First-principles data

TlY (No. 221), at the lattice parameters of MgTl | r2SCAN | density of states within about 0.2 eV of the Fermi level: 0.543 states/eV per atom | mean Fermi velocity: 3.494 10⁵ m/s
MoWSi (No. 216) | PBEsol | volume: 17.3 Å³ per atom
AlRhRuNb (No. 99) | PBEsol | density of states within about 0.2 eV of the Fermi level: 0.638 states/eV per atom | mean Fermi velocity: 4.040 10⁵ m/s | shear modulus (Hill average): 92.47 GPa | Young's modulus (Hill average): 244.4 GPa | elastic constant C11: 335.7 GPa | elastic constant C12: 151.8 GPa
InP | PBEsol on HSE06 bands + spin-orbit coupling | electron mobility at 300 K (mean over directions): 3677 cm²/(V s) | hole mobility at 300 K (mean over directions): 168.9 cm²/(V s) [measured: electron mobility = 4600 cm²/(V s) (295 K), hole mobility = 0.015 m²/(V s), or 150 cm²/(V s) (zincblende, 298 K)]